Simulation summary

At the r²SCAN level, the (210) surface of VRhAs (Pnma) shows an E_ads(H) from r2SCAN of -0.748 eV.
At the r²SCAN level, orthorhombic HfSn11O24 (Pmmm, No. 47) shows a formation energy per atom of -2.02 eV atom⁻¹.
According to r²SCAN, hexagonal NiNb4Se8 (P63/mmc, No. 194) has a mean atomic volume of 20.4 Å³ per atom.
According to HSE, SrCaPb (Pnma) has a calculated minimum direct band gap of 0.64 eV and a bandgap calculated with spin–orbit coupling (SOC) of 0.43 eV.
According to r2SCAN+rVV10, a monoclinic Cu2ZrTe3(20-1) slab (C2/m, No. 12) has a surface energy σ of 0.33 J/m2.
According to r²SCAN, a monoclinic ordered Hf0.5Ti2.5C2(100) slab (C2/m, No. 12) has a non-dissociative H2O adsorption energy with the r2SCAN functional of -0.74 eV.
According to r2SCAN+rVV10, Ge2N3H (Cmc21) has a calculated density of 4.58 g cm⁻³, an E_compound − E_competing phases of -3 meV atom⁻¹ and a crystal binding energy relative to isolated atoms of 4.37 eV atom⁻¹.
In the lab, Cs2GeCl6 (Fm-3m) shows a formation enthalpy of -1451 kJ/mol (single crystal, 298 K). According to r2SCAN+rVV10, cubic Cs2GeCl6 (cesium hexachlorogermanate) (Fm-3m, No. 225) has a formation energy per atom of -1.74 eV atom⁻¹.
According to r2SCAN+rVV10, tetragonal KOs2O6 (I4122, No. 98) has a magnetic moment of 0.00 μ_B/atom.
According to r²SCAN, a tetragonal Sm2BeGa2O7(201) slab (P-421m, No. 113) has a surface energy σ of 1.37 J/m2.
At the PET-MAD, on structures that it relaxed and DFT didn't level, a rhombohedral Co2Ir3(0001) slab (R-3m, No. 166) (remark: on (0001), nearest to Ir) shows an activation energy for dissociative chemisorption of H2(g) (ML potential energies and geometries) of 0.01 eV and a MLIP transition-state energy for H2 dissociation on MLIP-relaxed structures of 0.01 eV.
At the r²SCAN level, Ni7Pt (Fm-3m) shows an elongation of the equilibrium crystal shape of 1, a Wulff shape flatness of 1, an area-averaged γ of the equilibrium crystal shape (ECS) of 2.124 J/m2, a formation energy of a 5 nm nanoparticle of 0.157 eV atom⁻¹ and a Wulff shape sphericity Ψ of 0.93.
Measurements on RuB2 (Pmmn) find a Young's modulus of 366 GPa (polycrystal, nanoindentation). At the GGA-PBEsol level, orthorhombic RuB2 (ruthenium diboride) (Pmmn, No. 59) shows a G-modulus of 176 GPa and a Young's modulus of 442 GPa.
At the HSEsol level, Cs8LaSm7Ge8Se32 (P1) (remark: 4f levels left out) shows a calculated energy band gap of 2.56 eV.
According to HSEsol, chalcopyrite ZnGeSb2 has a calculated minimum direct band gap of 0.61 eV, a calculated density of 5.71 g cm⁻³ and an E_compound − E_competing phases of 18 meV atom⁻¹.
At the r²SCAN level, cubic Pa3Ge (Pm-3m, No. 221) shows an elongation of the equilibrium crystal shape of 1, a Wulff shape flatness of 1, an area-averaged γ of the equilibrium crystal shape (ECS) of 1.495 J/m2, a formation energy of a 5 nm nanoparticle of -0.049 eV atom⁻¹ and a Wulff shape sphericity Ψ of 0.93.
Experimentally, CaSnO3 (Pm-3m) has a volume of 10.97 Å³/atom (diffraction). According to r2SCAN+rVV10, post-perovskite calcium stannate has a mean atomic volume of 12.1 Å³ per atom.
According to r2SCAN+rVV10, rhombohedral ordered LaBr0.25Cl0.75 (R-3m, No. 166) has a magnetic moment of 0.00 μ_B/atom.
According to r²SCAN, interstitial H in Sr2Pt8As (Amm2) (remark: in a cell of 22 atoms) has an Eb of one added H atom of -0.10 eV and a volume occupied by a single inserted H atom of 3.4 Å³.
According to r²SCAN, trigonal Al15Ge16VO48 (P312, No. 149) has a calculated density of 4.23 g cm⁻³, an E_compound − E_competing phases of 23 meV atom⁻¹ and a crystal binding energy relative to isolated atoms of 5.65 eV atom⁻¹.
According to r²SCAN, a tetragonal In2GeTe(001) slab (I-42d, No. 122) has a surface energy σ of 0.60 J/m2.
At the HSE level, orthorhombic Mg2GaSbN4 (Pmn21, No. 31) shows a formation energy per atom of -0.44 eV atom⁻¹.
At the r²SCAN level, B2 TiOs (Pm-3m) shows a G-modulus of 147 GPa and a Young's modulus of 372 GPa.
At the r²SCAN level, orthorhombic HoNiIn4 (Cmcm, No. 63) shows a calculated density of 8.77 g cm⁻³, an E_compound − E_competing phases of 27 meV atom⁻¹ and an electronic DOS g(EF) of 0.29 per eV per atom.